{"formula": "δ-strontium metasilicate", "xc": "r2SCAN meta-GGA", "volume [Å³/atom]": 14.9, "experiment": "SrSiO3 (C2/c): volume = 14.87 Å³/atom (293 K, diffraction)"}
{"formula": "Cs8Pb7SnO12", "sg": "P1", "xc": "HSE06 hybrid DFT", "volume [Å³/atom]": 34.6}
{"formula": "Nb3Si5As", "sg": "C2", "xc": "r2SCAN+rVV10", "volume [Å³/atom]": 14.7}
{"formula": "Sc3RhS6", "sg": "F222", "xc": "r2SCAN+rVV10", "volume [Å³/atom]": 20.0}